First-principles data

formula  symmetry  system  functional  result  measured
AcKTe2  R-3m  -  r2SCAN+rVV10  net magnetic moment μ 0.00 Bohr magnetons per atom  -
aluminum monoxycarbide  Pmc2_1  -  HSE06+D3  cell volume per atom 10.8 Å³/atom  -
ScCu2GeS4  Cm  -  r2SCAN  ΔHf -0.87 eV per atom  -
LuTeCl (100) surface  C2/m  -  vdW-DF-cx  ionisation energy 5.67 eV  -
SiO2 in the laumontite (LAU) framework at 3 bar and 245 K  -  pure Kr  VASP (PBE-D3)  intracrystalline transport barrier 6.66 RT; common logarithm of the Henry constant in mmol per gram per bar 1.92  -
YLiK2F6  Fm-3m  -  r2SCAN  net magnetic moment μ 0.00 Bohr magnetons per atom  -
ordered GeSe0.5S0.5  P2_1/m  -  HSE06  computed energy gap 1.49 eV  GeSe0.5S0.5 (alloy, Pnma): band gap = 1.38 eV (polarised absorption and photoreflectance)
orthorhombic lithium titanyl phosphate  -  -  r2SCAN  density 3.23 g/cm^3; ΔE vs. competing phases -11 meV per atom; cohesive energy 5.82 eV per atom  -
−3%-strained Si-face 3C-SiC(111) terminated with H, OLi and SH in a 1:1:1 ratio  -  -  HSE06  ionisation potential 4.59 eV  -
NV⁻ defect with Sn(side) and Ge(back) in 3C-SiC strained by (+0.9, +2, −1.6)%  -  -  r2SCAN hyperfine tensor  anisotropic component b of the hyperfine interaction with ¹³C at C1 20.4 MHz  -
Bi2Mg2Sr  P-3m1  point defect H_i  the study of a defect (r2SCAN, against HSE06's band edges)  defect formation energy E_f (EF at midgap, most favorable chemical potentials) 1.44 eV  -
SnSe:Na ([Na] = 10^18.35 cm⁻³, growth temperature 330 °C, anion share 1)  -  -  VASP (PBEsol with hybrid band edges)  log₁₀ of the free-hole density nh in cm⁻³ 18.45; solid solubility as log10(atoms/cm³) 19.54; supersaturation expressed as a chemical potential difference -0.284 eV  -